Calculated properties

formula, symmetry, case, method, remark, result, measured
Cs₃Rb₂AuBi₂, R-3m, "neutral Cs-site vacancy (next to 6 Bi, 2 Cs and 6 Rb), 32-atom cell", r2SCAN meta-GGA, -, net spin magnetisation per cell 1 μ_B; largest on-site spin moment 0.045 μ_B, -
InAl₃As₃Sb(010) surface, Cm, 10.4 Å film, DFT-LDA, -, ionization potential 5.23 eV, -
ZnSb₂(001) surface, P2₁/c, 8.6 Å film, HSE06 hybrid DFT, -, electron affinity 3.65 eV, -
Zr2Si, I4/mcm, "Pd substituting for Si, 1 in 8", HSE06 hybrid DFT, -, average DOS within approximately ±0.4 eV of the Fermi level 0.507 states/eV per atom, -
W₂FeB₂, P4/mbm, "Se at the B position, 1 in 12", vdW-DF-cx, doubtful: it includes the strain energy of another functional's geometry, ΔE_sub 5.36 eV, -
AlB2-type VB2, P6/mmm, "Br substituting for B, 1 in 16", PET-OMAD-S (machine-learned potential), -, ΔE_sub 9.45 eV, -
MnFe₂Pt₈(100) surface, C2/m, 13.3 Å film, DFT-LDA, doubtful: it includes the strain energy of another functional's geometry, surface energy σ 2.71 J m-2, -
Ti₈Mo₄NiRh₃, Pm-3m, -, PET-OMat-S (machine-learned potential), -, bulk modulus B0 178 GPa, -
GaSe, P-6m2, -, HSE06 hybrid DFT, -, theoretical width of the largest electronic gap close to EF 1.345 eV; theoretical HOMO-LUMO energy gap ΔEHL 1.345 eV, "band gap 2.03 eV (300 K, quoted from Bube 1960)"
WC-type zirconium monotelluride, -, "P at the Te position, 1 in 18", HSE06 hybrid DFT, doubtful: it includes the strain energy of another functional's geometry, ΔE_sub -0.46 eV, -
Nb5W3, P4/mmm, -, PET-OMat-S (machine-learned potential), -, bulk modulus B0 207 GPa, -
tungsten diselenide, -, "Sc at the W position in a sheet, 8.33% Sc", r2SCAN meta-GGA, -, work function 5.28 eV, -
NbRuNiAl, I-4m2, "(100) surface, 4.0 Å film", r2SCAN meta-GGA, -, theoretical Eg 0.00 eV, -
Sc4PtAu3, Pmmm, "neutral Au vacancy (8-fold site), 32-atom cell, from the pure elements", PET-OMAD-S (machine-learned potential), -, ΔEf 1.76 eV, -
Mg₂Pb₅S₄Se₃, Cm, "P at the Se position (site 2 of 3), 1 in 9", HSE06 hybrid DFT, -, ΔE_sub 2.27 eV, -
CaIrO3, -, "(001) film, about 10 Å thick", HISS, -, theoretical Eg 0.00 eV, -
NbCuTe₂, P2₁/m, -, HSE06 hybrid DFT, -, theoretical Eg 0.00 eV, -
Co₂PtSi₂(100) surface, P4/mbm, 9.9 Å film, r2SCAN meta-GGA, -, mean nearest-neighbour distance 2.371 angstrom; z_max − z_min of the slab's atomic positions 8.533 angstrom; shortest interatomic distance d_min 2.340 angstrom, -
Ba2V2O7, C2/m, -, vdW-DF3-opt2, -, effective mass of electrons 2.25 m0, -
NbMn, Pm-3m, -, HSE06 hybrid DFT, -, theoretical Eg 0.00 eV, -
BaSn₂O₃, Pnna, "neutral Sn self-interstitial, 24-atom cell, from the pure elements", DFT (PBEsol), -, ΔEf 2.71 eV, -
cadmium cyanamide(10-10) surface, R-3m, 6.1 Å film, HSE06 hybrid DFT, -, theoretical Eg 1.61 eV, -
CaLa₂Ag₆(10-10) surface, P6/mmm, 21.4 Å film, PET-OMat-S (machine-learned potential), -, surface energy σ 0.79 J m-2, -
In4GaAsSb4, R3m, "(11-20) surface, 4.5 Å film", DFT (PBEsol), -, surface energy σ 0.38 J m-2, -